Simulation summary

At the PBEsol level, NbVMo3 (Cmcm) shows a lowest optical-branch frequency at the BZ center (negative for an imaginary mode) of 111.7 cm⁻¹.
At the rVV10 level, the point defect V_Pt⁰ (site 1 of 2) in TiSnPt2S8 (P3m1) (36-atom cell, μ_i = μ_i(pure element)) shows a formation energy of 4.31 eV.
According to r2SCAN+D4, the (100) facet of SrCaHgP2 (Cmc21) (8.5 Å slab) has an E_vac − E_VBM of 4.02 eV.
In the lab, undoped BaTiO3 (P4mm) shows a band gap of 3.2 eV. At the sX-LDA level, the point defect Hf_Ti in tetragonal perovskite barium metatitanate (1 of 8 replaced) shows a theoretical largest gap near E_F of 3.466 eV and a theoretical electronic gap between occupied and empty levels of 3.466 eV.
According to r2SCAN50, the point defect Se_S⁰ (3-fold site) in Mg3Pb3S4Se2 (C2) (36-atom supercell) has a theoretical largest gap near E_F of 3.656 eV and a theoretical electronic gap between occupied and empty levels of 3.656 eV.
According to PBEsol, the (100) surface of V5GaAl2 (I4/mmm) (3.7 Å film) has a γ_surf of 2.14 J m-2.
At the HISS+SOC level, a (110)-oriented film of TaNiGa (thickness: approx. 12 Å) shows a workfunction of 4.43 eV.
At the PBEsol level, NaLiMnBr4 (I-4) shows an E_form of -1.27 eV atom⁻¹.
According to r²SCAN, Ti4Ag3 (I4/mmm) has a unit-cell parameter a of 2.909 Å and a c-axis lattice parameter of 28.31 Å.
According to PBEsol, the point defect Mg_Pd⁰ in Mg2Sc2Pd (I4/mmm) (25-atom cell, μ_i = μ_i(pure element)) has a formation energy of 1.80 eV.
According to MACE-MPA-0 (machine-learned potential), Ta2W5 (R-3m) has an E_form of -0.10 eV atom⁻¹.
At the PBEsol level, Cs2SrMgBi2 (P-4m2) shows an electron effective mass m* of 0.11 mₑ.
At the HSE06 level, the (0001) surface of Rh2Pd3 (R-3m) (11.1 Å film) shows a theoretical bandgap energy of 0.00 eV.
At the TM level, the (101) facet of In2AlTe4 (I-42m) (5.7 Å slab) shows a workfunction of 3.73 eV.
According to r²SCAN, the point defect V_Cu⁰ (site 1 of 2) in NbCu2 (P63/mmc) (36-atom supercell) has an average outward displacement of the defect's nearest neighbors of -0.077 Å and a largest atomic shift in the host crystal of 0.123 Å.
According to WC, the (10-10) facet of SrPt2Ge (P63/mmc) (3.8 Å slab) has a workfunction of 3.98 eV.
At the PBEsol level, the (10-11) facet of Hf2Zr3N4 (P-3m1) (5.4 Å slab) shows a N(E) within ~0.2 eV of E_F of 0.578 states/eV per atom.
At the HSE06 level, the (110) facet of Ru2PtNiAl4 (P4/mmm) (10.6 Å slab) shows a workfunction of 4.92 eV.
According to MS-B86bl, a neutral Rh vacancy in Mg4Rh2AuCu (R-3m) (32-atom cell, from the pure elements) (remark: doubtful: it includes the strain energy of another functional's geometry) has a formation energy of 0.77 eV.
According to HSE06, the (10-10) facet of WMoC (P-3m1) (5.3 Å slab) (remark: doubtful: it includes the strain energy of another functional's geometry) has a γ_surf of 3.21 J m-2.
According to PET-OMat-S (machine-learned potential), the point defect v_S⁰ (site 6 of 7) in Mo2V2S7Te (P3m1) (36-atom cell, μ_i = μ_i(pure element)) (remark: doubtful: it includes the strain energy of another functional's geometry) has a formation energy of 1.40 eV.
At the PET-MAD-S 1.6 (machine-learned potential) level, La4YGa5 (P4/mmm) (remark: doubtful: it relaxed to a cell whose proportions differ from the given one's by over 8%) shows a C44 of 33.17 GPa, a ν_H of 0.337, a longitudinal sound speed in the polycrystalline material of 3.206 km/s, a transverse elastic wave velocity in the polycrystal of 1.590 km/s and an elastic Debye temperature θ_D of 179.8 K.
According to OFR2, the point defect P_i⁰ in tantalum monophosphide (I41md) (36-atom supercell) has a theoretical electronic gap between occupied and empty levels of 0.000 eV.
At the r²SCAN level, Ga3Al2N2Sb3 (Cm) shows a N(E) within ~0.2 eV of E_F of 0.096 states/eV per atom.